Calculated properties

| crystal | symmetry | theory | remark | result | experiment |
|---|---|---|---|---|---|
| Be$_{2}$Fe$_{5}$Si$_{3}$ | R-3m | DFT (r2SCAN) | - | net spin moment 0.23 μB/atom | - |
| Li$_{2}$GeP$_{2}$ | I-42d | hybrid DFT (HSE06) | - | atomic volume 18.4 A^3/atom | - |
| VI$_{2}$ | Pnnm | hybrid DFT (HSE06) | - | computed minimum vertical gap between the valence and conduction bands 3.12 eV | - |
| V$_{2}$Mn$_{2}$O$_{7}$ | C2/m | DFT (r2SCAN) | - | formation energy per atom -2.34 eV/atom | - |
| VI$_{3}$ | P6$_{3}$/mcm | r2SCAN+rVV10 | the magnetic order is undecided | saturation magnetic polarisation J$_{s}$ 0.17 T; Fermi-level spin polarization magnitude 100 %; energy change from FM to the most stable non-FM ordering 3 meV per magnetic atom | VI3 (R-3): saturation moment per atom 0.3 μB (magnetization) |
| KNaNi2F6 | R32 | r2SCAN+rVV10 | - | atomic volume 12.1 A^3/atom | - |
| Bi$_{2}$CaTe$_{4}$ | R-3m | rev-vdW-DF2 | - | formation energy per atom -0.62 eV/atom | - |
| FeCaO$_{2}$Br | C2/m | r2SCAN+rVV10 | - | formation energy per atom -2.24 eV/atom | - |
| AlMgKP$_{2}$ | C2/m | LAK | - | atomic volume 23.8 A^3/atom | - |
| NaC$_{4}$N$_{3}$ | Pmmn | DFT (r2SCAN) | - | formation energy per atom 0.14 eV/atom | - |
| WCl$_{5}$ | C2/c | r2SCAN+U+rVV10 | - | net spin moment 0.17 μB/atom | - |
| AuLi$_{2}$Cl | R-3m | DFT (r2SCAN) | - | formation energy per atom -1.12 eV/atom | - |